First-principles data

HSE06 gives CaGdLuO4 (Pnma) a theoretical band gap of 4.53 eV.
In experiments on SnSe (orthorhombic (GeS-type, Pnma)), the band gap is 0.99 eV (single crystal, 20 K, x-polarised optical absorption). HSE06 predicts that β-SnSe has a theoretical band gap of 0.50 eV.
HSE06 predicts that Mg5Cd3Hf4O16 (C2) has a theoretical band gap of 4.82 eV.
an optimally tuned hybrid with spin-orbit coupling gives Ca6Cd2As2S5 (#166) a theoretical band gap of 1.79 eV.
DD-RSH-CAM with spin-orbit coupling predicts that MgIn2O4 (#74) has a theoretical band gap of 4.22 eV.
HSE06 gives Cs2TlBiO3 (#198) a theoretical band gap of 2.71 eV.
HSE06 predicts that Ac2Si2S7 (#92) has a theoretical band gap of 2.86 eV.
DD-RSH-CAM with spin-orbit coupling predicts that Zn20Ge2Si18AsN39 (P1) has a theoretical band gap of 2.92 eV.